DFT results

Calculations on FeBiBa2S5 (Pnma) with HSEsol yield a cell parameter a of 12.037 Å, a lattice parameter b of 8.835 Å and a cell parameter along the c axis of 8.802 Å. In the lab, it shows a = 12.096, b = 8.893, c = 8.824 Å (orthorhombic Pnma, powder, 300 K, synchrotron XRPD Rietveld, on the paper's own axes).

Calculations on FeCuS2 (I-42d) with DFT (r2SCAN) yield a longitudinal sound speed of 5.34 km s⁻¹ and a shear wave velocity of 2.53 km s⁻¹. When it is measured, the longitudinal speed of sound is 4.72 km/s (tetragonal chalcopyrite, ceramic, 300 K, ultrasonic 5 MHz transducer) and the transverse speed of sound is 2.536 km/s (tetragonal chalcopyrite, ceramic, 300 K, ultrasonic 5 MHz transducer).

With r2SCAN+D4, we obtain for L12 Pd3La (Pm-3m) a volume per atom of 18.4 Å^3/atom. As measured, it has a volume of 18.85 Å³/atom (diffraction).

With AM05, we obtain for TiMnO3-I a volume per atom of 10.5 Å^3/atom. When it is measured, the volume is 10.89 Å³/atom (diffraction).

Calculations on δ′-LiAl3 (Pm-3m) with BLYP yield a formation enthalpy of -0.17 eV/atom.

With vdW-DF2, we obtain for L21 GaHfNi2 a cell parameter a of 6.227 Å. In experiments on GaHfNi2 (Fm-3m), a = 6.045 Å (diffraction).

With DFT-PBE, we obtain for Al2Mn3Si3O12 (Ia-3d) a formation enthalpy of -2.38 eV/atom. In experiments on it, the formation enthalpy is -5695 kJ/mol (polycrystal).

Calculations on smithsonite (ZnCO3) with revTPSS yield a shear modulus of a randomly oriented polycrystal of 54.8 GPa, an aggregate Young's modulus of 144 GPa, a ν_iso of 0.311, a c11 of 253 GPa, a c12 of 112 GPa and a c13 of 79.1 GPa.